Simulation summary

Ba5Ta4O15 (P-3m1) by PBEsol => calculated bandgap 3.1 eV [experiment: band gap 3.9 eV (layered perovskite type, powder)]
Ta2NiS5 (Cmcm) by HSE06, corrected for spin-orbit coupling => calculated bandgap 0.6 eV [experiment: band gap 0.27 eV (orthorhombic layered Cmcm, single crystal, infrared spectroscopy)]